Q: What does DFT-PBEsol give for Cd2STe4Zn3 [#160] (remark: without LO-TO splitting)?
A: The top zone-centre optical mode is 303 cm⁻¹.

Q: What does MACE-MPA-0+D3(BJ) (machine-learned potential) give for orthorhombic CuGeO3 (-1% biaxial strain in the (001) plane) (remark: not the ground state; without LO-TO splitting)?
A: The top zone-centre optical mode is 708 cm⁻¹.
As measured, unstrained CuGeO3 (Pmma) has a highest zone-centre phonon of 879 cm⁻¹ (Raman scattering).

Q: What does DFT-PBEsol give for N6RuW5 [#187] (remark: without LO-TO splitting)?
A: The top zone-centre optical mode is 647 cm⁻¹.

Task: estimate the r2SCAN+D3(BJ) result for β-As2Te3 [#166] (-1.6% biaxial strain in the (0001) plane) (remark: without LO-TO splitting).
Answer: top zone-centre optical mode 214 cm⁻¹
In experiments on unstrained As2Te3 (R-3m), the highest zone-centre phonon is 198.3 cm⁻¹ (powder, 295 K, Raman scattering).